DFT results

* LiMg2Mn3O8 in R3m, biaxially strained by -1.2% in the (0001) plane: CHGNet 0.3.0 (machine-learned potential) mean atomic volume 10.5 Å^3/atom
* Ca2TiNbO6 in P4/mmm: PBE formation enthalpy -2.92 eV atom⁻¹
* tungsten: SCAN mean atomic volume 15.6 Å^3/atom; vs measured: volume = 15.85 Å³/atom (diffraction)
* Ti3C2Si in P63/mmc: PBEsol formation enthalpy -0.93 eV atom⁻¹
* In3GaP3As in Amm2: PET-OMAD-S (machine-learned potential) mean atomic volume 24.7 Å^3/atom
* rock salt zinc oxide, biaxially strained by -1% in the (001) plane: PBE calculated lowest direct bandgap 2.121 eV; vs measured: unstrained ZnO (P63mc): band gap = 3.35 eV (300 K)
* TiCrC in R3m: SCAN mean atomic volume 11.2 Å^3/atom
* beta-tin nitride in P63/m: PBE+D3 (remark: without LO-TO splitting) highest phonon wavenumber at q = 0 (without LO–TO splitting) 729 cm^-1
* Sc5GaN6 in C2/m: PBE mean atomic volume 11.3 Å^3/atom
* Sr2Cl2BrI in R3m, biaxially strained by +3.6% in the (0001) plane: PBE lattice strain perpendicular to the (0001) planes -5.905 %
* Na2LiSc3S6 in P2/m, under 10 GPa pressure: RPBE mean atomic volume 17.1 Å^3/atom
* cesium arsenide in Fm-3m, under 2 GPa pressure: LDA mean atomic volume 34.6 Å^3/atom; vs measured: Cs3As (P63cm) at ambient pressure: volume = 46.77 Å³/atom (293 K, diffraction)
* WCo7 in Pmm2: PBE average DOS within approximately ±0.2 eV of the Fermi level 1.054 states/eV per atom, near-EF spin polarization -35.32 %, maximum atom-resolved spin moment 1.646 μB
* Co2Pd in P-3m1, uniaxial strain ∥ [0001]: +1.5%, transverse dimensions constant: PBE calculated bandgap energy 0.00 eV
* SnGeBi4Se8 in C2/m: rVV10 (remark: without LO-TO splitting) highest phonon wavenumber at q = 0 (without LO–TO splitting) 169 cm^-1
* VZrTiN3 in P3m1: PBEsol mean atomic volume 9.8 Å^3/atom
* PbNi2O3 in Cmmm, under 6 GPa pressure: r2SCAN magnetic moment per atom 0.20 μB/atom
* Cd5S2Se2Te in I-4m2, at 2 GPa: PET-MAD-S 1.6 (machine-learned potential) mean atomic volume 27.5 Å^3/atom
* HgPSe3 in C2/m, biaxially strained by +1% in the (001) plane: PBE+D3(BJ) mean atomic volume 25.4 Å^3/atom; vs measured: unstrained HgPSe3 (C2/c): volume = 25.06 Å³/atom (diffraction)
* silica in P6322: PBE (remark: doubtful: it includes the strain energy of another functional's geometry) formation enthalpy -2.79 eV atom⁻¹; vs measured: SiO2 (alpha quartz, P3121): formation enthalpy = -910.7 kJ/mol (single crystal, 298.15 K)
* Pd3As in I-4, biaxially strained by -1% in the (001) plane: PBE average DOS within approximately ±0.4 eV of the Fermi level 0.432 states/eV per atom
* SiGe in Iba2: rSCAN mean atomic volume 19.7 Å^3/atom
* CdHgZn2Se4 in P3m1, +1% biaxial strain in the (0001) plane: PET-OMAD-S (machine-learned potential) mean atomic volume 25.7 Å^3/atom
* Cr4AlSnC2 in P-6m2: PET-OMat-S (machine-learned potential) mean atomic volume 12.0 Å^3/atom